Calculated properties

| crystal | space group | case | functional | atomic volume [Å³/atom] | expt. |
|---|---|---|---|---|---|
| AgAl2N4Pb4Zr8 | Pm, no. 6 | - | r²SCAN | 19.3 | - |
| AsPd38Zn6 | Amm2, no. 38 | - | r²SCAN | 14.9 | - |
| Ba2(O2)2·H2O | Fmm2 | - | r²SCAN | 14.7 | - |
| beta-CuI | P-3m1, no. 164 | - | r²SCAN | 27.7 | CuI (F-43m): volume 27.74 Å³/atom (diffraction) |
| Hf6Zr10Al4C13S7 | P3m1 | - | r²SCAN | 14.5 | - |
| Ag2Al2PbS8Sn3 | P21/c, no. 14 | - | r2SCAN+rVV10 | 23.3 | - |
| SbZr | P63/mmc, no. 194 | treated as non-magnetic | r²SCAN | 25.6 | - |
| Ba2La2O9Si2 | P21/c, no. 14 | - | r²SCAN | 16.5 | - |
| BiO2 | C2/c, no. 15 | - | HSE06 | 14.9 | volume 13.98 Å³/atom (diffraction) |
| CaHf2N3OSc | P4/nmm, no. 129 | - | r²SCAN | 11.9 | - |
| Pt3Ag | R-3m | - | r²SCAN | 15.7 | Pt3Ag (Pm-3m): volume 14.83 Å³/atom (diffraction) |
| Rb4LiSc2CuP4 | P-42m | - | r2SCAN+rVV10 | 25.3 | - |
| Ag16Cd7Se24Si8TcTe8 | Cm, no. 8 | - | r2SCAN+rVV10 | 26.3 | - |
| TiO2 | P6222 | - | HSE06 | 19.5 | TiO2 (P42/mnm): volume 10.41 Å³/atom (diffraction) |
| Al3Cu4 | R-3, no. 148 | - | r²SCAN | 12.6 | - |
| AgGa2LiO4 | Pc, no. 7 | - | HSE06 | 12.4 | - |